Computed values

With r2SCAN+U+rVV10, we obtain for Cs2LiCrCl6 in P-3m1 an atomic volume of 26.2 Å³/atom.
Experiment gives CuCr2S4 (Fd-3m) a volume of 16.88 Å³/atom (diffraction). With DFT (PBE), we obtain for CuCr2S4 in Fd-3m an atomic volume of 17.0 Å³/atom.
With r2SCAN+D4, we obtain for (S3F3)(AsF6) in Cm an atomic volume of 16.3 Å³/atom.
With r2SCAN+rVV10, we obtain for CuMg4O5 in C2/m an atomic volume of 9.3 Å³/atom.
Calculations on InTh2Te6 in Immm with r2SCAN+rVV10 yield an atomic volume of 35.3 Å³/atom.
With DFT (r2SCAN), we obtain for Ta2Co2NiSi in Cmcm an atomic volume of 12.6 Å³/atom.
Experimentally, KTmS2 (R-3m) has a volume of 24.92 Å³/atom (293 K, diffraction). Calculations on KTmS2 in R-3m with hybrid DFT (HSE06) yield an atomic volume of 25.1 Å³/atom.
With DFT (r2SCAN), we obtain for Na5AgPdF8 in Immm an atomic volume of 13.3 Å³/atom.
As measured, PBr5 (Pbcm) has a volume of 32.83 Å³/atom (diffraction). Calculations on PBr5 in P63/mmc with optB86b-vdW yield an atomic volume of 31.3 Å³/atom.
With DFT (r2SCAN), we obtain for Mn2Fe2SiP in P-6 an atomic volume of 11.7 Å³/atom.
With r2SCAN+rVV10, we obtain for Cs2Sr4I9 in P-1 an atomic volume of 43.6 Å³/atom.
Calculations on Zn2AuGaO4 in R3m with DFT (r2SCAN) yield an atomic volume of 12.0 Å³/atom.